Calculated properties

lithium magnesium nitride [F-43m], (1 1 0) slab, t_film = 7.0 Å / HSE06 / calculated minimum direct energy gap: 2.252 eV [experiment: bulk LiMgN (alloy, Fm-3m): band gap 3.2 eV (photoacoustic spectroscopy)]
SrCuSF [P4/nmm], (1 0 0) slab, t_film = 9.7 Å / HSE06 / calculated minimum direct energy gap: 2.630 eV [experiment: bulk SrCuSF (P4/nmm): band gap 3.1 eV]
Ca2BiF [P4/nmm], (1 0 0) slab, t_film = 11.6 Å / r²SCAN+D3(BJ)-ATM+SOC / calculated minimum direct energy gap: 0.680 eV
InGa2Te3 [Cm], sheet, 1-layer / r²SCAN+rVV10 / calculated minimum direct energy gap: 1.734 eV